Computed values

compound  space group  system  method  result  lab value
ThNCl  P4/nmm, no. 129  -  HSE06  computed direct gap Eg^dir 4.08 eV; density 8.05 g/cm³; signed distance to the hull of all other phases (positive above) -299 meV/atom  -
BaCaSi  Pnma, no. 62  gap: own, wavelength: 589, thickness: 500  r2SCAN  computed absorption onset relative to the band gap 0.03 eV; computed EP at the smallest direct gap 0.90 eV; spread in the absorption edge across light polarizations 0.41 eV; α at λ = 589 nm 42.19 per μm; photovoltaic efficiency limit for an absorber thickness of 500 nm 18.5 %; index of refraction n for 589 nm light 3.63  -
Na2O2  Immm, no. 71  -  r2SCAN+rVV10  formation energy per atom -1.22 eV/atom  Na2O2 (P-62m): formation enthalpy -510.9 kJ/mol, or -1.324 eV/atom (298 K)
FeB-type LaSi  -  -  r2SCAN+rVV10  mean atomic volume 25.6 Å3/atom  volume 25.16 Å³/atom (diffraction)
Rb2SiP2  Ibam  -  DD-r2SCANH with spin-orbit coupling  Eg^dir − Eg (DD-r2SCANH) 0.59 eV  -
Mg3Hg2In  Pmma, no. 51  -  r2SCAN, from the optical spectrum  conduction-electron plasma energy 7.60 eV  -
TiNbCN  R3m  -  PBEsol  logarithmic average phonon frequency ω_log 33.0 meV; clean-limit London penetration depth 38 nm; ξ0 (clean limit) 112 nm; spread of SC gap Δ(k) over the FS 36 %; λ × mean-squared phonon energy 1118 meV²  -
AgAlTe2  P-4m2, no. 115  -  r2SCAN+rVV10, averaged at 300 K  average hole effective mass 0.57 m₀  -